* WGeSi in I4mm: PBE formation enthalpy -0.03 eV atom⁻¹
* ordered In0.5Ga0.5P0.75As0.25 in Amm2: LDA hole effective mass (harmonic mean over directions) 0.114 m₀
* Co in Fm-3m, (111) surface plane, slab thickness = 22.0 Å: PBEsol γ_surf 2.51 J m⁻²; vs measured: Co (Fm-3m): mean surface energy 2.282 J/m² (high temperature, near melting point)
* ordered In0.25Al0.75P in I-42m: PBE+D3(BJ) volume 21.4 A^3/atom
* AuCuSn2 in P-3m1: PBE (remark: without LO-TO splitting) highest phonon wavenumber at q = 0 (without LO–TO splitting) 191 cm^-1
* TaNb2C3 in I4/mmm, (001) surface, 20.2 Å film: SCAN (remark: doubtful: it includes the strain energy of another functional's geometry) γ_surf 1.56 J m⁻²
* platinum selenide PtSe2, 2D sheet: HSE03 ionization energy 6.06 eV
* PdSn4 in Ccce: PBEsol formation enthalpy -0.30 eV atom⁻¹; vs measured: formation enthalpy -0.2798 eV/atom
* scandium indium oxide ScIn3O6 in R3: PBEsol theoretical band gap 2.28 eV
* MnCoNi2 in F-43m, (110) surface, 4.0 Å film: MACE-MPA-0 (machine-learned potential) γ_surf 1.60 J m⁻²
* Co-Al compound CoAl in C2/m, (001) surface plane, slab thickness = 11.6 Å: PBEsol DOS near EF (about ±0.2 eV) 0.858 states/eV per atom, spin polarisation in the vicinity of the Fermi level -23.49 %, max. atomic spin moment ms 0.528 μB
* tantalum niobium nitride Ta2NbN3 in P3, W atom occupying a Nb lattice site (3-fold site), 1 out of 6: PBEsol lattice constant a 5.180 Å, unit cell dimension c 5.780 Å, mean distance between the dopant and its 3 nearest neighbours 2.004 Å, relative change in mean atomic volume -0.255 %
* Ga3PSb2 in I-4m2: PBE formation enthalpy -0.18 eV atom⁻¹
* copper indium selenide CuInSe2 in P-4m2, Zn atom occupying an In lattice site, 1 out of 8: PET-OMAD-S (machine-learned potential) substitution energy -0.11 eV
* half-Heusler HfCoBi in F-43m, Ru substituting for Co, 1 in 8: PBEsol (remark: doubtful) total spin moment per cell 0.274 μB, max. atomic spin moment ms 0.019 μB
* Nb-V-Sn compound NbV5Sn2 in P-4m2: LDA (remark: doubtful) DOS near EF (about ±0.4 eV) 1.196 states/eV per atom
* ordered Sn0.5Si0.5O2 in P-421m, (100) surface plane, slab thickness = 6.8 Å: r²SCAN electron affinity 5.18 eV
* Ni-Fe compound NiFe in P-6m2, (11-20) surface plane, slab thickness = 4.9 Å: PBEsol magnetic moment 1.78 Bohr magnetons per atom
* InGaAlAs3 in P3m1, (11-20) surface, 4.1 Å film: r²SCAN electron affinity 3.56 eV
* ordered Mg0.5Cd0.5ZnSiO4 in C2: LDA theoretical band gap 2.57 eV
* barium nickel phosphide BaNi2P2 in I4/mmm, (100) surface plane, slab thickness = 5.9 Å: PBE average nearest-neighbour interatomic distance 2.441 Å, height difference between the highest and lowest nuclei in the film 4.718 Å, minimum nearest-neighbour distance 2.183 Å
* niobium tungsten molybdenum silicide NbWMoSi6 in Fmm2: PBEsol lattice constant a 4.551 Å, b lattice parameter 7.931 Å, unit cell dimension c 13.65 Å, ρ 7.295 g/cm3, average nearest-neighbour interatomic distance 2.614 Å, minimum nearest-neighbour distance 2.605 Å
* Hf-Zr-Au-In compound HfZrAu3In3 in Fmm2: PBE ρ 12.26 g/cm3, average nearest-neighbour interatomic distance 3.025 Å, lattice constant a 8.597 Å, b lattice parameter 8.600 Å, unit cell dimension c 17.67 Å, average nearest-neighbor distance around Zr (CN = 12) 3.073 Å
* ordered Ga0.75Al0.25P0.5As0.5 in Cm, (010) surface plane, slab thickness = 9.9 Å: HSE06@PBE electron affinity 4.05 eV
* IrCoGeSi in P21, (100) surface plane, slab thickness = 13.8 Å: r2SCAN+rVV10 (remark: doubtful: it includes the strain energy of another functional's geometry) γ_surf 1.99 J m⁻²
* L12 AgAu3 in Pm-3m, Pd substituting for Ag, 1 in 8: r²SCAN substitution energy -0.14 eV
* Ga4Al3As7 in R3m, neutral As vacancy (site 6 of 7), 56-atom cell, from the pure elements: PBEsol E_f 3.62 eV
* Pt2Si in Fmmm, neutral Si vacancy, under +1.2% of biaxial strain in the (110) plane, 24-atom cell: PBEsol mean outward NN displacement Δr around the defect -0.035 Å, largest host-atom relaxation distance 0.035 Å
* PdTa2S3Se3 in Cm, neutral Ta monovacancy (next to 3 S and 4 Se), 27-atom supercell, elemental reference states: LDA (remark: doubtful: it includes the strain energy of another functional's geometry) E_f 5.72 eV
* BiSb5Te9 in Cm, 2D sheet, 2 monolayers: r2SCAN+D3(BJ) cleavage energy Ecl 0.32 J m⁻²
* ordered In0.8Al0.2As0.4Sb0.6 in Cm, (010) surface plane, slab thickness = 4.5 Å: HSE06 electron affinity 3.43 eV
* GeSi2N4 in Cc, neutral Si on the Ge site, 28-atom supercell: PBE+D3(BJ) theoretical largest gap near EF 3.270 eV, theoretical occupied-unoccupied gap 3.270 eV